Calculations on perovskite lanthanum lutetium oxide with HSE06 hybrid DFT yield a calculated band gap of 6.37 eV. When it is measured, the optical gap is 5.6 eV (at an unstated temperature, on a single crystal). With DFT-LDA, we obtain for L21 Pd2HfIn a bulk modulus of 178 GPa. Calculations on Heusler Ni2HfAl(1 1 1) [Fm-3m] (without spin polarization) with r2SCAN meta-GGA yield a surface energy of 2.28 J/m². With r2SCAN meta-GGA, we obtain for Zr2Ag3 [P4/nmm] a volume of 19.3 Å³ per atom. Calculations on CaCdSeS [P3m1] with r2SCAN+rVV10 yield a lattice thermal conductivity in its best direction at 300 K by the Boltzmann equation in r2SCAN of 3.96 W/(m K). Calculations on CuC3N3H5SBr [P21/c] with HSE06 hybrid DFT yield a calculated band gap of 3.64 eV. With r2SCAN meta-GGA, we obtain for the (1 0 1) face of zinc oxysulphate (Zn3O(SO4)2) [P21/m] an ionization energy of 7.79 eV. Calculations on La7Pb3O2 [Cmmm] with r2SCAN+rVV10 yield a density of 8.36 g/cm³, an energy above competing phases of 52 meV/atom, a cohesive energy of 5.22 eV/atom and a states at Fermi level of 0.70 per eV per atom. Calculations on Sc3In2Te6 [C2/m] with G0W0 from r2SCAN yield a lifetime of electrons at 2 eV by G0W0 of 8.2 fs, an inelastic mean free path of electrons at 2 eV by G0W0 of 1.3 nm, an inelastic mean free path of electrons at 5 eV by G0W0 of 0.8 nm, a lifetime of holes at 2 eV by G0W0 of 6.0 fs and an inelastic mean free path of holes at 2 eV by G0W0 of 1.2 nm. Calculations on NaBiO2 [C2/c] with HSE06 hybrid DFT yield a calculated least direct gap of 2.00 eV. Calculations on the (10-11) surface of MgIr2 [P63/mmc] with r2SCAN meta-GGA yield a surface energy of 1.93 J/m². Calculations on CaHfBr6 [P-31m] with PBE0 yield a volume of 43.7 Å³ per atom.